formula	space group	system	functional	remark	result	experimental value
tetragonal Co2 K1 O6 Sc1	P4/mmm	-	DFT (PBEsol)	-	formation energy from the elements -1.5 eV atom⁻¹	-
tetragonal Ga1 Ti3	I4/mmm	-	DFT-LDA	-	formation energy from the elements -0.4 eV atom⁻¹	-
CoNiSi2	P21	-1% uniaxial strain along [100]	revPBE	-	DOS near E_F (about ±0.2 eV) 0.403 states/eV per atom	-
hexagonal lead monotelluride	P6_3/mmc	-	DFT (PBE)	-	lowest zone-centre optic mode frequency (negative when imaginary) -25.92 1/cm	-
monoclinic Nb1 S4 W1	Cm	+2% biaxial strain in the (100) plane	GFN1-xTB (tight binding)	-	calculated band gap 0.0 eV	-
trigonal Co6 Ge3 Si3 Ti1	P3m1	-	MACE-MPA-0 (machine-learned potential)	-	Hill-averaged shear modulus G_H 93.12 GPa; E_VRH 240.4 GPa; second-order elastic constant C11 293.0 GPa; second-order elastic constant C12 116.1 GPa; second-order elastic constant C13 122.3 GPa; second-order elastic constant C33 450.0 GPa	-
tetragonal Cu1 O2 Sn1	P4mm	-	DFT-LDA	doubtful	DOS near E_F (about ±0.2 eV) 0.422 states/eV per atom	-
Ti	Fm-3m	-	optB88-vdW	-	speed of sound (longitudinal, polycrystalline) 5.851 km s⁻¹; polycrystalline transverse sound velocity 2.771 km s⁻¹; θ_D^el 360.9 K	Ti (hcp, P63/mmc): Debye temperature = 420 K (determined near 4 K); Ti (phase not stated): longitudinal speed of sound = 6070 m/s (polycrystal, 293 K, isotropic, unbounded solid), transverse speed of sound = 3125 m/s (polycrystal, 293 K, isotropic, unbounded solid)
orthorhombic C2 Ge2 Si3 Sn1	Pmm2	-0.75% uniaxial strain along [010]	DFT (PBEsol)	-	DOS near E_F (about ±0.2 eV) 0.235 states/eV per atom; strain energy E_s 0.445 meV per atom; uniaxial stress σ (positive in tension) -1.039 GPa	-
rhombohedral Al1 Ga2 In1 Sb4	R3m	-	r2SCAN+rVV10	doubtful: the gap is so narrow that the bands may be inverted	m_e* 0.02 mₑ	-
Sn3Ge2SiN8	Pm	-2% biaxial strain in the (001) plane	PBE0@PBE	-	calculated band gap 3.1 eV	-
orthorhombic Br4 K1 Sc1	Cmmm	-	DFT-LDA	-	reciprocal of the direction-averaged inverse hole effective mass 2.013 mₑ	-
monoclinic Al1 B5 N4 P2	Cm	-	rev-vdW-DF2	-	min. P–1NN distance 1.783 angstrom; longest P–neighbour distance in the first coordination sphere 1.885 angstrom	-
orthorhombic C2 Ir5 Mn3	Amm2	-	DFT (PBE)	-	formation energy from the elements 0.3 eV atom⁻¹	-
orthorhombic Na6 Ni1 O4	Cmc2_1	-	PBE+U	-	net magnetization 0.2 Bohr magnetons per atom	-
trigonal Ga1 In1 P2	P3m1	-	GW (G0W0@LDA)	-	calculated band gap 1.3 eV	Ga1 In1 P2 (phase not stated): band gap = 1.86 eV (lattice-matched to GaAs; varies with ordering)
tetragonal indium monoantimonide	P4/mmm	-	DFT (PBEsol)	-	theoretical density 7.003 g/cm3; average distance from each atom to its closest neighbor 3.028 angstrom; lattice parameter along the a axis 3.028 angstrom; c-axis length 6.118 angstrom; average In-site bond length (6 nearest neighbors) 3.038 angstrom	InSb (F-43m): density = 5.77 g/cm³ (300 K)
monoclinic Se4 Si1 Sn1	C2	-	DFT (PBE)	doubtful	reciprocal of the direction-averaged inverse hole effective mass 1.241 mₑ	-
cubic Al1 Co1 Pt1	F-43m	-	LAK	-	net magnetization 0.7 Bohr magnetons per atom	-
Fe2CoPt	P2/m	on the lattice of Fe2CoNi	DFT (PBEsol)	-	net magnetization 1.8 Bohr magnetons per atom	-
In3GaAl3P7	Cm	on the lattice of In3GaAl3As7	DFT (PBEsol)	-	m_e* 0.07 mₑ	-
hexagonal La2 Tl1	P6_3/mmc	-	r2SCAN meta-GGA	-	theoretical density 8.153 g/cm3; average distance from each atom to its closest neighbor 3.359 angstrom; lattice parameter along the a axis 5.640 angstrom; c-axis length 7.131 angstrom; average Tl-site bond length (11 nearest neighbors) 3.561 angstrom	-
trigonal Ge2 S5 Sb1 Sc1	P3m1	-	rev-vdW-DF2	-	reciprocal of the direction-averaged inverse hole effective mass 1.319 mₑ	-
trigonal As1 Ca1 Mn2 P1	P3m1	-	DFT (PBEsol)	-	volume 18 A^3/atom	-
tetragonal O6 Pb1 Sr1 Ti2	I-42m	+1% biaxial strain in the (001) plane	BLYP	doubtful	reciprocal of the direction-averaged inverse hole effective mass 1.617 mₑ	-
orthorhombic Al1 Ga7 Pt4	Amm2	-	rSCAN	-	calculated band gap 0.0 eV	-
trigonal Pb3 S1 Se1 Te1	P3m1	-	r2SCAN meta-GGA	-	formation energy from the elements -0.6 eV atom⁻¹	-
rhombohedral Al1 N5 Sc2 Y2	R3m	-	MACE-MPA-0 (machine-learned potential)	-	Hill-averaged shear modulus G_H 118.5 GPa; E_VRH 292.8 GPa; second-order elastic constant C11 348.5 GPa; second-order elastic constant C12 118.6 GPa; second-order elastic constant C13 85.33 GPa; second-order elastic constant C33 388.4 GPa	-
trigonal C2 K2 Pt1	P-3m1	-	DFT (PBE)	-	lattice parameter along the a axis 5.216 angstrom; c-axis length 5.221 angstrom; theoretical density 4.013 g/cm3; average distance from each atom to its closest neighbor 2.129 angstrom; min. Pt–1NN distance 1.972 angstrom; longest Pt–neighbour distance in the first coordination sphere 1.972 angstrom	a = 5.123 Å (298 K, neutron powder diffraction)
KNbO3	P4mm	-	SCAN	-	calculated min. direct gap 2.713 eV	-
La2TiO5	Pnma	+0.8% uniaxial strain along [100]	DFT (PBEsol)	-	strain energy E_s 0.342 meV per atom; uniaxial stress σ (positive in tension) 0.960 GPa	-
tetragonal Au1 Fe1 V2	P4/mmm	-	DFT (PBEsol)	-	formation energy from the elements 0.0 eV atom⁻¹	-